DFT results

Within GGA-PBEsol, Cd4SnSTe2Se2 (C2/m) (on the lattice of Pb4SnSTe2Se2) (remark: doubtful: the gap is so narrow that the bands may be crossed or inverted) is found to have a computed minimum direct band gap of 0.838 eV. YGaN2 (P-3m1) was studied in TASK, where its computed minimum direct band gap equals 1.524 eV. C2H6N4Se2 (P2_1/c) (+1% biaxial strain in the (001) plane) was studied in rVV10, where its computed minimum direct band gap equals 1.110 eV. Within DD-RSH-CAM, C6H16Cu2N2O12 (P-1) (at 1.5 GPa) is found to have a computed minimum direct band gap of 1.392 eV. Within DFT-LDA, C4H5BrClN3 (P-1) is found to have a computed minimum direct band gap of 2.291 eV. ordered GaTe0.5Se0.5 (P-3m1) (at 2 GPa) was studied in GW (G0W0 from r2SCAN), where its computed minimum direct band gap equals 1.246 eV. Experimentally, GaTe0.5Se0.5 (alloy, monoclinic, C2/m) has a band gap of 1.8 eV (nanostructure, photoluminescence). COS (R3m) (at 0.5 GPa) was studied in HSE06+D3, where its computed minimum direct band gap equals 6.252 eV. Si6H16O4P2 (P-1) was studied in HSE06+D3(BJ), where its computed minimum direct band gap equals 4.706 eV and its directionally averaged hole effective mass (harmonic mean) equals 1.757 m0. Within HSE06+D3(BJ), Te2SbAsCl2 (Cm) (on the lattice of Te2BiAsCl2) is found to have a computed minimum direct band gap of 1.240 eV. Within HSE06 hybrid DFT, MgCd6S7 (R3m) (+1.5% biaxial strain in the (0001) plane, other dimensions held) is found to have a computed minimum direct band gap of 2.291 eV, a strain-induced change in total energy of 3.804 meV per atom and a direction-averaged in-plane stress σip (positive for tension) of 1.903 GPa. Within DFT-LDA, C14H4Br10 (P-1) (at 1 GPa) is found to have a computed minimum direct band gap of 2.491 eV. GeS (Imma) (at 6 GPa) was studied in HSE06+D3(BJ), where its computed minimum direct band gap equals 1.013 eV. Experimentally, GeS (Pnma) at ambient pressure has a smallest direct gap of 1.59 eV (single crystal, 295 K, photoreflectance). Within DD-r2SCANH, Ag3CuS2 (I41/a) (+0.8% biaxial strain in the (001) plane) is found to have a computed minimum direct band gap of 2.006 eV and a median optical transition energy E_med of 4.895 eV. As measured, unstrained Ag3CuS2 (tetragonal, I41/amd) has a band gap of 1.05 eV (298 K, direct, approximate value). Within HSEsol, Sr5BiPO2 (Cm) is found to have a computed minimum direct band gap of 1.642 eV and a median optical transition energy E_med of 4.110 eV. Within GW (G0W0 from r2SCAN), C18H10S4 (P-1) is found to have a computed minimum direct band gap of 2.334 eV. Within HSE06 hybrid DFT, monoclinic Ba2BiTaO6 is found to have a computed minimum direct band gap of 3.598 eV and a median optical transition energy E_med of 8.569 eV. Experiment gives Ba2BiTaO6 (R-3) a band gap of 3.2 eV (film, 40 nm, optical absorption). Ca2ZrTiN4 (P4mm) was studied in LMBJ, where its computed minimum direct band gap equals 1.776 eV. AlIn3Br12 (C2) (+0.8% biaxial strain in the (100) plane) was studied in HSE06+D3, where its computed minimum direct band gap equals 3.981 eV, its strain-induced change in total energy equals 0.540 meV per atom and its direction-averaged in-plane stress σip (positive for tension) equals 0.416 GPa. Within DSH, Hf3PtS7Se (P3m1) is found to have a computed minimum direct band gap of 2.130 eV. Y5AgSe8 (I-4) was studied in MS2, where its computed minimum direct band gap equals 2.066 eV. Within HISS, TlSe-type In0.5Ga0.5Se (+0.8% uniaxial strain along [110]) is found to have a computed minimum direct band gap of 0.443 eV, a strain-induced change in total energy of 0.178 meV per atom and a uniaxial normal stress (compression negative) of 0.278 GPa. TiSn3SSe7 (P3m1) (-0.75% biaxial strain in the (0001) plane) was studied in PBEsol0, where its computed minimum direct band gap equals 1.508 eV. Within r2SCAN meta-GGA, Mg2CdS2Te (Cmc2_1) (on the lattice of Mg2ZnS2Te) is found to have a computed minimum direct band gap of 2.953 eV. ScGaO3 (P63/mmc) was studied in DFT-LDA, where its computed minimum direct band gap equals 2.262 eV. Within r2SCAN+D3(BJ)-ATM, RbNbO3 (R3m) is found to have a computed minimum direct band gap of 3.797 eV. Within DD-r2SCANH, ScAl2GaN4 (Cmmm) is found to have a computed minimum direct band gap of 3.829 eV. Mg2SnO3 (P2/m) was studied in HSE06 hybrid DFT, where its computed minimum direct band gap equals 0.453 eV and its median optical transition energy E_med equals 3.347 eV. Within vdW-DF3-opt2, C8H6BrN3O2 (P-1) (at 4 GPa) is found to have a computed minimum direct band gap of 2.703 eV. Cs4Au2AsP (Amm2) (-2.4% uniaxial strain along [100]) was studied in M06, where its computed minimum direct band gap equals 2.111 eV. Within r2SCAN+D3(BJ), SiSe2 (P-3m1) is found to have a computed minimum direct band gap of 1.474 eV. Cs2ScI5 (P4/mmm) (-1.5% uniaxial strain along [001]) was studied in HSE06 hybrid DFT, where its computed minimum direct band gap equals 3.154 eV, its strain-induced change in total energy equals 1.085 meV per atom and its uniaxial normal stress (compression negative) equals -0.450 GPa. InGa4AlN6 (P3) (-1% uniaxial strain along [0001]) was studied in r2SCAN meta-GGA, where its computed minimum direct band gap equals 2.221 eV.